formula & symmetry & system & functional & remark & result & experiment \\
\hline
Sb$_4$Se$_3$SI$_4$ & Pm & -1% [100] uniaxial strain & r2SCAN & - & calculated bandgap 1.56 eV & - \\
SiTe$_2$ & Ibam & - & PET-MAD-S 1.6+D3(BJ) (machine-learned potential) & without LO-TO splitting & maximum zone-center phonon frequency (no LO-TO splitting) 416 cm-1 & - \\
RuZrN$_2$ & P4/mmm & lattice parameters set to ZrCrN$_2$ values & r2SCAN & - & DOS within ~0.2 eV of E$_F$ 0.555 states/eV per atom; mean Fermi speed 3.457 10⁵ m/s; spin polarization ratio near the Fermi energy -48.41 %; max. atomic spin moment m$_s$ 0.344 μB & - \\
Hg3S2Se & Imm2 & on the lattice of Cd3S2Se & PET-OMat-S (machine-learned potential) & - & bulk modulus 54 GPa & - \\
Ag$_5$LaBa$_2$Se$_6$ & C2/m & - & MACE-MPA-0 (machine-learned potential) & - & bulk modulus 42 GPa & - \\
cadmium dolomite (Cd$_{0.5}$Mg$_{0.5}$CO$_3$) & - & - & PBE0@PBE & - & calculated bandgap 6.48 eV & - \\
In$_2$PdCuAg$_4$ & Pmm2 & - & PBE & - & ΔE$_f$ -0.09 eV per atom & - \\
Cd$_3$SO$_6$ & P2$_1$/m & - & rev-vdW-DF2 & - & average first-shell bond length around the Cd site 2.287 Å & - \\
CuSnSi$_2$O$_6$ & C2/c & - & SevenNet-0 (machine-learned potential) & - & bulk modulus 71 GPa & - \\
HfZrN2 & P-6m2 & +0.5% uniaxial strain along [1-100] & optB86b-vdW & - & DOS within ~0.2 eV of E$_F$ 0.266 states/eV per atom; strain energy per atom 0.371 meV atom⁻¹; uniaxial stress (+ tensile, − compressive) 2.224 GPa & - \\
beta-Lu$_2$Si$_2$O$_7$ & - & (001) plane strained biaxially by +3% & PBE & - & hole eff. mass (directional harmonic avg.) 2.012 m_e; average in-plane stress (tensile positive) 6.244 GPa & - \\
ZnTlY$_3$P$_4$ & P-43m & (001) plane strained biaxially by -0.8% & PBE & without LO-TO splitting & maximum zone-center phonon frequency (no LO-TO splitting) 300 cm-1 & - \\
h-WO$_3$ & P6/mmm & -1.6% [0001] uniaxial strain & PBEsol & - & average strain perpendicular to the loading direction 0.112 % & - \\
AlCuO$_2$ & P4mm & - & RPBE+U & - & volume per atom 11.2 Å3/atom & AlCuO2 (R-3m): volume = 10.04 Å³/atom (diffraction) \\
ordered Hg$_{0.5}$Zn$_{0.5}$S & P3m1 & - & PBEsol & doubtful: the gap is so narrow that the bands may be inverted & effective mass of electrons 0.05 m_e & - \\
ordered Ta$_{0.5}$Nb$_{0.5}$Ru$_3$ & P4/mmm & - & PET-OMAD-S (machine-learned potential) & - & lowest Γ-point phonon frequency excluding acoustic modes (imaginary reported as negative) 114.7 cm-1 & - \\